Simulation summary

1. CoNiCuAl3 (P3m1), -1.6% biaxial strain in the (11-20) plane: PBEsol density of states within about 0.2 eV of the Fermi energy 0.419 states/eV per atom, direction-averaged Drude plasma frequency 5.065 eV, ρ_0λ averaged over transport directions 11.23 10⁻¹⁶ Ω m², E_strained − E_unstrained 6.694 meV atom⁻¹, mean in-plane stress σ_∥ (positive = tensile) -5.773 GPa
2. MnZn2CoSe4 (P-42m), +0.75% uniaxial strain along [001]: MACE-MPA-0 (machine-learned potential) (remark: doubtful: it relaxed to a cell whose proportions differ from the given one's by over 8%) minimum optical phonon frequency ω_min at the Γ point (imaginary modes negative) 55.15 1/cm
3. Rb2LiMoF6 (Fm-3m), on the lattice of K2LiMoF6: PET-OMat-S (machine-learned potential) minimum optical phonon frequency ω_min at the Γ point (imaginary modes negative) 98.34 1/cm
4. YSc2In2N5 (R-3m), -1.5% biaxial strain in the (0001) plane: r2SCAN mean atomic volume 12.3 A^3/atom
5. TiRu2RhAl2 (Cmmm), -1.2% uniaxial strain along [010]: AM05 calculated band gap 0.00 eV
6. HfTiAl2 (P4/mmm), +4.5% shear strain between [001] and [110]: optB88-vdW minimum optical phonon frequency ω_min at the Γ point (imaginary modes negative) 192.6 1/cm
7. BaSrCd2F8 (Cm): r2SCAN average ε_∞ 2.332, zero-frequency electronic refractive index (directional average) 1.527
8. TiAs2O6F2 (P-3m1), on the lattice of HfAs2O6F2: HSE06+D3 calculated minimum direct band gap 3.991 eV
9. Sr3Al2As3P (C2): PBEsol mean atomic volume 25.7 A^3/atom
10. Sr2Ni2Si5Ge (Amm2): LDA calculated band gap 0.00 eV
11. PbHgSn2Se4 (Pmmm): PBEsol formation energy per atom -0.38 eV per atom
12. AgF (P63/mmc), -2.4% biaxial strain in the (0001) plane: PBEsol mean atomic volume 13.3 A^3/atom; vs expt.: unstrained AgF (Fm-3m): volume 14.89 Å³/atom (diffraction)
13. HfTi3Rh4As4 (P-43m): r2SCAN formation energy per atom -1.03 eV per atom
14. CsPbTlCl6 (P312), +2% biaxial strain in the (11-20) plane: HSE06 calculated band gap 2.99 eV
15. Sc3Hf2AlRh6 (Immm), -2.4% biaxial strain in the (010) plane: LDA calculated band gap 0.00 eV
16. Ti4CuAl5 (P-6m2): MACE-MPA-0 (machine-learned potential) C44 78.55 GPa, ν_VRH 0.302, longitudinal wave velocity of the polycrystalline aggregate 6.496 km s⁻¹, transverse acoustic velocity v_T in polycrystalline form 3.458 km s⁻¹, Θ_D (elastic) 457.3 K
17. Mn9CoPt2 (P-3m1): PBEsol (remark: not the ground state) formation energy per atom -0.06 eV per atom
18. RuCoNiAl3 (P4mm): r2SCAN cell parameter a 2.928 angstrom, c 8.509 angstrom, density 6.819 g/cm^3, average nearest-neighbour interatomic distance 2.497 angstrom, d_min(Al–first shell) 2.464 angstrom, distance from aluminum to the furthest atom in its first coordination sphere 2.928 angstrom
19. Cs5NaH4F2 (Cmmm): PBEsol effective mass of electrons 0.97 m_0
20. Ba2AlTaO6 (Fm-3m), +1% uniaxial strain along [001]: HSE06 calculated band gap 4.73 eV
21. Al4NP3 (Amm2), -0.75% biaxial strain in the (001) plane: GFN1-xTB (tight binding) mean atomic volume 19.2 A^3/atom
22. Li3SbS4 (I-42m): r²SCAN+D3(BJ)-ATM mean atomic volume 21.3 A^3/atom
23. Hf2TaN2 (R3m): LDA density of states within about 0.2 eV of the Fermi energy 0.449 states/eV per atom
24. In3BN2P2 (P-4m2): PBEsol mean atomic volume 16.6 A^3/atom